monoclinic TiO (C2/m): calculated and measured properties

Volume: calculated: TPSS 10.73 Å³/atom; DFT (LDA) 10.16 Å³/atom; DFT-PBE 10.85 Å³/atom; PET-MAD-S 1.6 (machine-learned potential) 10.65 Å³/atom; r²SCAN+U 11.12 Å³/atom; PET-OMat-S (machine-learned potential) 10.86 Å³/atom; SCAN 10.7 Å³/atom | expt.: 10.80 Å³/atom (diffraction)
Formation energy: calculated: DFT-PBE -2.514 eV/atom; r²SCAN+U -2.602 eV/atom | expt.: -519.61 kJ/mol, or -2.6927 eV/atom (formation enthalpy, s-A (low-temperature), 298 K); -542.66 kJ/mol, or -2.8121 eV/atom (formation enthalpy, alpha); -542.7 kJ/mol, or -2.812 eV/atom (formation enthalpy, monoclinic, 298 K)
Density: calculated: DFT-PBE 4.885 g/cm³; r²SCAN+U 4.77 g/cm³ | expt.: 4.93 g/cm³ (α, monoclinic, theoretical density)